Calculated properties

Crystal	Space group	System	Functional	Remark	Result	measured
Mg7Ga	P-6m2	-	MACE-MPA-0 (machine-learned potential)	-	Voigt–Reuss–Hill shear modulus 17.80 GPa; VRH-averaged elastic modulus E 46.26 GPa; elastic modulus C11 63.02 GPa; elastic modulus C12 28.08 GPa; elastic modulus C13 23.96 GPa; elastic modulus C33 67.69 GPa	-
rhombohedral ordered PbS0.5Te0.5	R-3m	-	SevenNet-l3i5 (machine-learned potential)	-	Voigt–Reuss–Hill shear modulus 21.47 GPa; VRH-averaged elastic modulus E 55.12 GPa; E − E(P4/mmm) -68.15 meV/atom; Poisson's ratio (Voigt–Reuss–Hill average) 0.283; longitudinal wave speed c_L in a polycrystal 3.041 km/s; polycrystalline shear wave velocity 1.672 km/s	-
tetragonal Ni3Pt2CoFe6	P4mm	-	PET-OMat-S (machine-learned potential)	-	Voigt–Reuss–Hill shear modulus 83.26 GPa; VRH-averaged elastic modulus E 215.9 GPa; elastic modulus C11 307.3 GPa; elastic modulus C12 60.94 GPa; elastic modulus C13 153.5 GPa; elastic modulus C33 242.2 GPa	-
rutile HfO2	P42/mnm	-	MACE-MPA-0 (machine-learned potential)	-	Voigt–Reuss–Hill shear modulus 103.4 GPa; VRH-averaged elastic modulus E 266.6 GPa; elastic modulus C11 265.3 GPa; elastic modulus C12 177.0 GPa; elastic modulus C13 148.2 GPa; elastic modulus C33 455.3 GPa	HfO2 (P21/c): shear modulus = 109.2 GPa (powder, sonic resonance at room temperature); HfO2 (phase not stated): Young's modulus = 220 GPa
tetragonal CdPt2Mn	P4/mmm	-	PET-OMat-S (machine-learned potential)	-	Voigt–Reuss–Hill shear modulus 52.68 GPa; VRH-averaged elastic modulus E 141.2 GPa; highest Gamma-point phonon wavenumber of the calculated cell 240.9 cm^-1; Poisson's ratio (Voigt–Reuss–Hill average) 0.340; longitudinal wave speed c_L in a polycrystal 3.908 km/s; polycrystalline shear wave velocity 1.923 km/s	-
Ti2Nb3Ru5	P4/mmm	-	PET-OMat-S (machine-learned potential)	-	Voigt–Reuss–Hill shear modulus 73.44 GPa; VRH-averaged elastic modulus E 198.1 GPa; elastic modulus C11 331.2 GPa; elastic modulus C12 146.9 GPa; elastic modulus C13 179.1 GPa; elastic modulus C33 293.3 GPa	-
orthorhombic Al8NiTa2Ti	Pmm2	-	PET-OMat-S (machine-learned potential)	-	Voigt–Reuss–Hill shear modulus 69.72 GPa; VRH-averaged elastic modulus E 175.7 GPa; Poisson's ratio (Voigt–Reuss–Hill average) 0.260; longitudinal wave speed c_L in a polycrystal 5.925 km/s; polycrystalline shear wave velocity 3.373 km/s; Debye temperature from elastic constants 448.1 K	-
trigonal ZrTh2O6	P-3m1	-	MACE-MPA-0 (machine-learned potential)	-	Voigt–Reuss–Hill shear modulus 87.69 GPa; VRH-averaged elastic modulus E 230.6 GPa; elastic modulus C11 306.9 GPa; elastic modulus C12 143.1 GPa; elastic modulus C13 165.6 GPa; elastic modulus C33 303.3 GPa	-
rhombohedral PbGa2BaO6	R-3	-	SevenNet-0 (machine-learned potential)	-	Voigt–Reuss–Hill shear modulus 34.68 GPa; VRH-averaged elastic modulus E 91.99 GPa; elastic modulus C11 176.5 GPa; elastic modulus C12 84.77 GPa; elastic modulus C13 43.01 GPa; elastic modulus C33 125.3 GPa	-
orthorhombic CrTiHf2N4	Imma	Imma atomic arrangement with 62% mixed pairs	MACE-MPA-0 (machine-learned potential)	-	Voigt–Reuss–Hill shear modulus 104.0 GPa; VRH-averaged elastic modulus E 269.3 GPa; highest Gamma-point phonon wavenumber of the calculated cell 594.5 cm^-1; relative energy E_rel (reference: Cmmm ordering) 1.859 meV/atom; Poisson's ratio (Voigt–Reuss–Hill average) 0.295; longitudinal wave speed c_L in a polycrystal 5.936 km/s	-
orthorhombic CuNiCoTi	Pmmm	-	EAM (force field)	doubtful: it relaxed to a cell whose proportions differ from the given one's by over 8%	Voigt–Reuss–Hill shear modulus 45.35 GPa; VRH-averaged elastic modulus E 121.1 GPa; Poisson's ratio (Voigt–Reuss–Hill average) 0.335; longitudinal wave speed c_L in a polycrystal 4.931 km/s; polycrystalline shear wave velocity 2.454 km/s; Debye temperature from elastic constants 352.1 K	-
orthorhombic Pt2Cu3Fe4	Imm2	-	MACE-MPA-0 (machine-learned potential)	-	Voigt–Reuss–Hill shear modulus 56.59 GPa; VRH-averaged elastic modulus E 152.4 GPa; Poisson's ratio (Voigt–Reuss–Hill average) 0.347; longitudinal wave speed c_L in a polycrystal 4.595 km/s; polycrystalline shear wave velocity 2.226 km/s; Debye temperature from elastic constants 316.8 K	-
SnP	P-3m1	-	r2SCAN+D3(BJ)	-	Voigt–Reuss–Hill shear modulus 25.71 GPa; VRH-averaged elastic modulus E 62.11 GPa; elastic modulus C11 115.8 GPa; elastic modulus C12 30.84 GPa; elastic modulus C13 21.55 GPa; elastic modulus C33 26.13 GPa	-
RuPdPt6Ge4	Pm	-	SevenNet-0 (machine-learned potential)	-	Voigt–Reuss–Hill shear modulus 11.20 GPa; VRH-averaged elastic modulus E 32.85 GPa; Poisson's ratio (Voigt–Reuss–Hill average) 0.467; longitudinal wave speed c_L in a polycrystal 3.476 km/s; polycrystalline shear wave velocity 0.871 km/s; Debye temperature from elastic constants 118.4 K	-
rhombohedral AlMo4W2Ti	R-3m	R-3m atomic arrangement with 50% mixed pairs	PET-OMat-S (machine-learned potential)	-	Voigt–Reuss–Hill shear modulus 65.72 GPa; VRH-averaged elastic modulus E 179.1 GPa; elastic modulus C11 319.3 GPa; elastic modulus C12 171.5 GPa; elastic modulus C13 155.7 GPa; elastic modulus C33 344.7 GPa	-
rhombohedral ordered Mg0.25Hg0.75S0.5Se0.5	R3m	at the lattice parameters of MgCd3S2Se2	r2SCAN	-	Voigt–Reuss–Hill shear modulus 14.29 GPa; VRH-averaged elastic modulus E 39.67 GPa; elastic modulus C11 82.08 GPa; elastic modulus C12 48.29 GPa; elastic modulus C13 44.48 GPa; elastic modulus C33 90.83 GPa	-